Simulation summary

crystal	space group	case	method	remark	result	expt.
Cd4SnSiO8	P3m1	-	SevenNet-l3i5+D3(BJ) (machine-learned potential)	-	C44 26.03 GPa; polycrystalline Poisson's ratio ν (Hill average) 0.405; longitudinal sound velocity v_l (polycrystalline) 4.441 km s⁻¹; transverse sound velocity v_t of the polycrystalline aggregate 1.772 km s⁻¹; θ_D from the mean sound velocity 245.9 K	-
HfTi3Si2C6	P3m1	+0.8% uniaxial strain along [11-20]	WC	-	computed E_g^dir 0.817 eV	-
CsRbMg2SbP	P-3m1	-	PBEsol	-	computed E_g^dir 0.466 eV	-
Fe2PtCo2NiGa2	P-4m2	-	PBEsol	-	theoretical density 10.83 g cm⁻³; avg. NN distance r_NN 2.501 Å; lattice parameter a 3.759 Å; c 6.759 Å; average Pt-site bond length (12 nearest neighbors) 2.607 Å	-
BeZnSi2P4	Aem2	-	r2SCAN	-	mean atomic volume 18 Å3/atom	-
hexagonal tantalum diboride	-	-	PBEsol	-	mean atomic volume 9 Å3/atom	volume = 8.81 Å³/atom (diffraction)
LiCd2GaS4	I-42m	-	PBEsol	-	mean atomic volume 22 Å3/atom	-
AgHf2N3	P-3m1	on the lattice of NaHf2N3	r2SCAN	-	computed E_g^dir 2.413 eV	-
NbW2CoAl2	Pmma	-	HSE06	-	average DOS within approximately ±0.4 eV of the Fermi level 0.496 states/eV per atom	-
Ge3SnSe2Te2	P4mm	-	HSE06	-	computed VBM–CBM gap 0.6 eV	-
PuPb	Cmmm	-	PBEsol	-	mean atomic volume 26 Å3/atom	-
CsNa2NbO4	I-42m	-	PET-MAD-S 1.6 (machine-learned potential)	-	B_0 43 GPa	-
YCuSn2S4	P2/m	-	HSE06	doubtful: it includes the strain energy of another functional's geometry	formation energy from the elements -0.8 eV atom⁻¹	-
Rb3CrTe4	I-43m	-	r2SCAN	doubtful: it includes the strain energy of another functional's geometry	formation energy from the elements -0.7 eV atom⁻¹	-
Ag2In2S3Te	C2	-	SG4	-	θ_D from the mean sound velocity 184.0 K	-
Pt3Cu2Al	Cmmm	-	optB88-vdW	-	formation energy from the elements -0.5 eV atom⁻¹	-